Calculated properties

Pt2S6Sn (P-3m1, No. 164), +2% biaxial strain in the (0001) plane; PET-OMat-S+D3(BJ) (machine-learned potential); volume 19.2 Å^3/atom
Ni3Cu4 (I4/mmm), at 16 GPa; EAM (force field); volume 10.6 Å^3/atom
BF4IPb (F-43m, No. 216); GGA-PBE; volume 17.9 Å^3/atom
Cu2KSe4Ta (Ama2, No. 40); r²SCAN; volume 26.3 Å^3/atom; vs experimental value: volume 25.52 Å³/atom (diffraction)
SeSnTeZn (P4/mmm, No. 123); GGA-PBE; volume 26.2 Å^3/atom
GeNiPtSi (Pmn21, No. 31), +3% uniaxial strain along [010]; MACE-MPA-0 (machine-learned potential); volume 14.6 Å^3/atom
FeMnNi2 (Pmmm, No. 47); MACE-MPA-0 (machine-learned potential); volume 11.6 Å^3/atom
GeBi3SbTe7 (P3m1); rev-vdW-DF2; volume 33.0 Å^3/atom
CN3Ti8 (C222, No. 21); GFN1-xTB (tight binding); volume 12.4 Å^3/atom
2H-CSi (P63mc, No. 186), -0.75% biaxial strain in the (0001) plane; r²SCAN; volume 10.2 Å^3/atom; vs experimental value: unstrained CSi (P63mc): volume 10.34 Å³/atom (diffraction)
ordered Sn0.25Ge0.25Si0.5O2 (Pmmm, No. 47), +1% biaxial strain in the (001) plane; GGA-PBEsol; volume 9.5 Å^3/atom
InS (C2/m, No. 12); PBE+D3(BJ); volume 22.9 Å^3/atom; vs experimental value: InS (Pnnm): volume 23.29 Å³/atom (diffraction)
Ca2MgH4P2O10 (P-1); MACE-MPA-0 (machine-learned potential); volume 10.2 Å^3/atom; vs experimental value: volume 9.77 Å³/atom (diffraction)
B2 RuV (Pm-3m, No. 221); GGA-PBE; volume 13.5 Å^3/atom; vs experimental value: volume 13.50 Å³/atom (diffraction)
cubic perovskite CoF3K; GGA-PBE; volume 13.7 Å^3/atom; vs experimental value: volume 13.49 Å³/atom (diffraction)
LiNbO3 (C2/m, No. 12), -0.5% uniaxial strain along [010]; GGA-PBEsol; volume 11.9 Å^3/atom; vs experimental value: unstrained LiNbO3 (R3c): volume 10.55 Å³/atom (diffraction)